DFT results

InGa<sub>3</sub>TeSe<sub>3</sub> (P3m1), Se-site Sb (site 2 of 3), substituted fraction x = 1/12 / rVV10 / substitution energy: 1.33 eV
PtAuAg<sub>2</sub> (P-6m2) / MS-PBEl / theoretical band gap: 0.00 eV
Cu<sub>4</sub>Al<sub>3</sub> (R-3), neutral Cu antisite on the Al site, aluminum-rich, 28 atoms/cell / HSE06 (remark: doubtful: it includes the strain energy of another functional's geometry) / formation energy: 0.12 eV
Cu3Au-type CrPt<sub>3</sub>, Cr-site Bi, substituted fraction x = 1/8 / PBEsol / density of states within about 0.4 eV of the Fermi level: 1.083 states/eV per atom / spin polarisation near the Fermi level: 57.44 % / largest spin moment on one atom: 2.876 μB
Rh<sub>2</sub>Pt<sub>3</sub> (I4/mmm), neutral Pt antisite on the Rh site, 45-atom host supercell / r²SCAN / mean outward shift of the defect site's first shell of neighbours: 0.018 Å / largest shift of a host atom: 0.019 Å
Ir2CoNiAl4 (P4/mmm), Ag substituting for Ni, 1 in 4 / BLYP / density of states within about 0.4 eV of the Fermi level: 0.392 states/eV per atom / spin polarisation near the Fermi level: 5.17 % / net spin moment of the cell: 1.916 μB / largest spin moment on one atom: 0.506 μB
NbSn<sub>5</sub> (Pmma), Nb-site Ta, substituted fraction x = 1/4 / BLYP (remark: doubtful: it includes the strain energy of another functional's geometry) / substitution energy: 0.52 eV
Bi<sub>3</sub>SbS<sub>2</sub>Te<sub>4</sub> (Pm) / r2SCAN+rVV10 (remark: doubtful: it includes the strain energy of another functional's geometry) / formation energy: -0.27 eV per atom
InAl4As3Sb2 (Cm), (010) surface, 4.2 Å film / PBEsol / surface energy: 0.54 J/m²
ScZrCoSi<sub>2</sub> (C2/m) / HSEsol / density of states within about 0.2 eV of the Fermi level: 0.308 states/eV per atom
CoPt2Ni (Pmm2) / PBEsol / volume: 13.0 Å³ per atom
CsH<sub>6</sub>AsC<sub>2</sub>Se<sub>2</sub> (C2/c), As-site Si, substituted fraction x = 1/4 / r²SCAN / net spin moment of the cell: 1 μB / largest spin moment on one atom: 0.273 μB
PtPdCu<sub>6</sub> (P4/mmm), neutral Cu-site vacancy (next to 8 Cu, 2 Pd and 2 Pt), 32-atom simulation cell, with respect to the elemental phases / HSE06 (remark: doubtful: it includes the strain energy of another functional's geometry) / formation energy: 1.29 eV
Y<sub>4</sub>IrTe<sub>3</sub> (Cmmm), Y-site Lu (next to 2 Ir and 4 Te), substituted fraction x = 1/16 / HSE06 (remark: doubtful: the cells may differ in a second way, such as a distortion that only some of them made, so their differences needn't come from the stated change) / density of states within about 0.4 eV of the Fermi level: 0.419 states/eV per atom
Al<sub>2</sub>SiTe (I-42d) / PET-OMAD-S (machine-learned potential) / bulk modulus: 54 GPa
MnFe<sub>3</sub>Co<sub>2</sub>(010) surface (Cmmm), 17.9 Å slab / vdW-DF-cx / density of states within about 0.2 eV of the Fermi level: 0.993 states/eV per atom / spin polarisation near the Fermi level: 26.61 % / largest spin moment on one atom: 2.749 μB
LaPdNi3B (P6/mmm), Co substituting for Ni, 1 in 18 / r²SCAN / substitution energy: 0.47 eV
Y<sub>3</sub>Sc<sub>4</sub>N<sub>7</sub> (I4mm) / r²SCAN / formation energy: -2.03 eV per atom
Ag<sub>2</sub>PbMnCl<sub>6</sub> (R-3) / PBEsol / theoretical widest gap near the Fermi level: 1.788 eV / theoretical gap between filled and empty levels: 1.788 eV
Ag<sub>4</sub>Br<sub>3</sub>I (I-42m), neutral Br-site vacancy (site 2 of 2), 32-atom host supercell / PBEsol (remark: doubtful) / net spin moment of the cell: 0.029 μB / largest spin moment on one atom: 0.002 μB
Ti<sub>4</sub>MoBi(010) surface (C2/m), 6.8 Å slab / HSE06 (remark: doubtful: it includes the strain energy of another functional's geometry) / surface energy: 2.01 J/m²
L12 ZrPt3 (Pm-3m), (111) surface, 4.6 Å film / HSE06 / density of states within about 0.2 eV of the Fermi level: 0.644 states/eV per atom
Hf<sub>2</sub>GaN(10-10) surface (P6<sub>3</sub>/mmc), 11.0 Å slab / HSE06 (remark: doubtful: it includes the strain energy of another functional's geometry) / surface energy: 2.48 J/m²
Fe<sub>4</sub>CoAl(101) surface (P4/mmm), 10.7 Å slab / PBEsol+DMFT / largest lasting moment of a d shell in the paramagnet: 2.743 μB / largest instantaneous moment of a d shell: 2.895 μB
UOs3B2 (P6/mmm) / PBEsol / lattice constant a: 5.510 Å / lattice constant c: 2.947 Å; vs measured: a = 5.523, c = 2.976 Å (diffraction)
TiNi4Cu3 (I4/mmm), (100) surface, 5.5 Å film / r²SCAN / surface energy: 2.21 J/m²
Ca<sub>4</sub>MgGa<sub>3</sub> (P4/mmm) / HISS / density of states within about 0.4 eV of the Fermi level: 0.359 states/eV per atom
Ca<sub>3</sub>AgIn<sub>2</sub>(110) surface (P4/mmm), 13.1 Å slab / vdW-DF3-opt2 / work function: 3.45 eV
Mo4S4Se3Te (P1) / r2SCAN+D3(BJ) / lattice constant a: 3.265 Å / lattice constant b: 5.649 Å / lattice constant c: 13.39 Å
SiTe<sub>2</sub>, neutral Si-site vacancy in a sheet, 24-atom host supercell / HSE06 / electron affinity: 3.55 eV
cubic BaZrO<sub>3</sub>, O-site P, substituted fraction x = 1/24 / rev-vdW-DF2 / net spin moment of the cell: 1 μB / largest spin moment on one atom: 0.305 μB
AmOCl (P4/nmm), Cl-site I, substituted fraction x = 1/8 / LDA+U (remark: doubtful) / density of states within about 0.4 eV of the Fermi level: 0.002 states/eV per atom